Simulation summary

At the PET-OMat-S (machine-learned potential) level, BiInAs2 (R3m) (remark: doubtful: it includes the strain energy of another functional's geometry) shows a ΔE_f of 0.08 eV per atom. At the PET-MAD-S 1.6 (machine-learned potential) level, CaPbSnSrTe4 (No. 10) ([010] axis strained uniaxially by +2%) shows a V/N of 34.8 Å^3/atom. When NpCl4 (I41/amd) is measured, the volume is 25.38 Å³/atom (diffraction). At the DFT-PBEsol level, NpCl4 (I41/amd) shows a V/N of 25.1 Å^3/atom. At the DFT-HSE06 level, Ca8Co (Fm-3m) shows a V/N of 39.0 Å^3/atom. In the lab, unstrained Co2SnTi (Fm-3m) shows an ordered moment of 1.03 μB (for Co, Moment per Co). At the DFT-r2SCAN level, Co2SnTi (No. 123) ((001) biaxial strain, ε_∥ = +1%, ε_⊥ = 0) shows a N(E) within ~0.2 eV of E_F of 0.205 states/eV per atom, a mean Fermi speed of 5.416 10⁵ m/s, a spin polarization around the Fermi energy of 74.66 %, a largest local magnetic moment (spin contribution) of 1.318 μ_B, a strain energy of 3.136 meV/atom and a direction-averaged in-plane stress σ_ip (positive for tension) of 3.420 GPa. According to DFT-PBEsol, ordered Sn0.25Ge0.5Si0.25S2 (No. 81) (same cell size and shape as SnGe2SiSe8) has a mean distance to the closest neighbouring atom of 2.226 Å and an average S-site bond length (2 nearest neighbors) of 2.279 Å. According to MACE-MPA-0 (machine-learned potential), Cu5Ru3Ti8 (No. 99) has a polycrystalline shear modulus in the Voigt-Reuss-Hill approximation of 51.12 GPa, a Young's modulus (Voigt–Reuss–Hill average) of 136.9 GPa, a second-order elastic constant C11 of 241.8 GPa, a second-order elastic constant C12 of 69.94 GPa, a second-order elastic constant C13 of 120.0 GPa and a second-order elastic constant C33 of 172.7 GPa. At the DFT-HSE06 level, Ca4Hf3O12Ru (No. 123) shows a calculated VBM–CBM gap of 0.00 eV. Measurements on Bi2S3 (Pnma) find an electron mass of 0.76 m_e (polycrystal, 3.4e+19 carriers per cm³, 295 K). At the DFT (LDA) level, bismuth trisulfide (Bi2S3) (No. 14) shows an electron effective mass of 0.14 m_0. Experimentally, unstrained MgTe (zincblende, F-43m) has a band gap of 3.4 eV (direct, low temperature). According to HSE06@PBE, magnesium telluride (MgTe) (No. 216) ((110) plane strained biaxially by +0.5%) has a calculated E_g^dir of 3.179 eV. According to AM05, FeMoTi6 (No. 139) has a N(E) within ~0.2 eV of E_F of 1.390 states/eV per atom. According to HSE06+D3(BJ), V2MoTe6 (C2/m) (remark: doubtful) has a N(E) within ~0.2 eV of E_F of 0.231 states/eV per atom. At the DFT-HSE06 level, NaCuCdS2 (P3m1) (remark: doubtful) shows a hole conductivity effective mass (directional harmonic mean) of 0.416 m_0. When MoO8V2 (Cmm2) is measured, the volume is 13.18 Å³/atom (diffraction). According to DFT-PBEsol, MoO8V2 (No. 1) (ordered, space group P1) has a V/N of 12.6 Å^3/atom. According to DFT (LDA), BrO6RhSr (No. 149) (remark: doubtful) has an electron effective mass of 1.77 m_0. According to DFT-HSE06, AsB4N2Sb (No. 115) (remark: doubtful: it includes the strain energy of another functional's geometry) has a ΔE_f of 0.41 eV per atom.